DFT results

Task: estimate the MS-B86bl result for HfTa2Al4 in I4/mmm.
Answer: volume 17.3 Å³ per atom

Task: estimate the SevenNet-l3i5 (machine-learned potential) result for Heusler HfPd2Sn in Fm-3m (+1.6% biaxial strain in the (001) plane, other dimensions held) (remark: without LO-TO splitting).
Answer: highest zone-center phonon 138 cm⁻¹

Task: estimate the MACE-MPA-0 (machine-learned potential) result for HfTi2Re in Immm.
Answer: formation energy -0.26 eV per atom

Task: estimate the LDA result for CaAl2S4 in Cccm (remark: doubtful: it includes the strain energy of another functional's geometry).
Answer: formation energy -1.53 eV per atom

Task: estimate the PBEsol result for Zn4S2SeTe in R3m.
Answer: density 6.120 g/cm³, mean distance to the nearest neighbour 2.564 Å, lattice constant a 3.669 Å, lattice constant c 37.17 Å and mean distance from the Zn site to its 6 nearest neighbours 2.630 Å

Task: estimate the HSE12 result for VFeF6 in R-3 (-2% isotropic strain within the (0001) plane).
Answer: largest spin moment on one atom 4.321 μB, energy relative to the unstrained cell 1.053 meV/atom and mean in-plane stress, positive in tension -0.638 GPa

Task: estimate the HISS result for β-Co2As2O7 in C2/m (at 10 GPa).
Answer: volume 11.0 Å³ per atom
Experimentally, Co2As2O7 (P-1) at ambient pressure has a volume of 11.81 Å³/atom (295 K, diffraction).

Q: What does N12-SX give for Na2AuAs in Cmcm?
A: The calculated band gap is 0.61 eV.

Task: estimate the r2SCAN result for YInS2 in R-3m.
Answer: calculated band gap 1.28 eV

Task: estimate the r2SCAN result for Ba2NF in R-3m.
Answer: volume 22.9 Å³ per atom

Task: estimate the HSE12 result for L12 TaCo3.
Answer: calculated band gap 0.00 eV

Q: What does r2SCAN give for HfSnGe2O8 in I-4?
A: The density is 7.634 g/cm³, the mean distance to the nearest neighbour is 1.829 Å, the lattice constant a is 4.831 Å, the lattice constant c is 10.63 Å and the mean distance from the Sn site to its 8 nearest neighbours is 2.198 Å.

Q: What does MACE-MPA-0 (machine-learned potential) give for LiFeTi2O6 in R3 (remark: not the ground state)?
A: The elastic constant C44 is 46.64 GPa, the Poisson's ratio (Hill average) is 0.302, the longitudinal speed of sound in a polycrystal is 7.314 km/s, the transverse speed of sound in a polycrystal is 3.894 km/s and the elastic Debye temperature is 593.1 K.

Q: What does HSE06+BSE give for BaSr2V2O8 in R3m?
A: The binding energy of the lowest direct exciton is 2.014 eV, the energy of the lowest bright exciton is 4.070 eV and the refractive index at 589 nm with excitons is 1.980.

Task: estimate the PBEsol result for Na2ThBr2I4 in C2/m.
Answer: static dielectric constant 6.8

Task: estimate the LDA+SOC result for GaAlPSb in P-4m2 (under 3 GPa pressure) (remark: doubtful: the gap is so narrow that the bands may be crossed or inverted).
Answer: calculated smallest direct gap 0.142 eV

Q: What does PBEsol give for YScGaN3 in P3m1?
A: The hole mass (harmonic mean over directions) is 0.629 m_e, the shear modulus (Hill average) is 80.48 GPa, the Young's modulus (Hill average) is 212.2 GPa, the elastic constant C11 is 347.8 GPa and the elastic constant C12 is 140.4 GPa.

Task: estimate the r2SCAN result for BaAg2GeSSe3 in P1.
Answer: formation energy -0.87 eV per atom

Q: What does HSE06 give for zinc-blende GaAs in F-43m (shear strain of +2.25% between the [001] and [110] directions)?
A: The lowest optical phonon at the zone centre (negative if imaginary) is 264.2 cm⁻¹.

Q: What does HSE06 give for Mn in Fm-3m?
A: The density of states within about 0.4 eV of the Fermi level is 0.628 states/eV per atom.

Q: What does HSE06 give for NaTlBa2Br6 in R3?
A: The calculated smallest direct gap is 5.011 eV.

Q: What does PBEsol give for YPd2Al3 in P6/mmm (remark: without LO-TO splitting)?
A: The highest zone-center phonon is 462 cm⁻¹.

Q: What does r2SCAN give for RhPt5 in Cmmm?
A: The lowest optical phonon at the zone centre (negative if imaginary) is 101.7 cm⁻¹.

Task: estimate the r2SCAN result for CaSeO4 in Pmn21.
Answer: formation energy -1.79 eV per atom
As measured, CaSeO4 (phase not stated) has a formation enthalpy of -265.25 kcal/mol (298 K).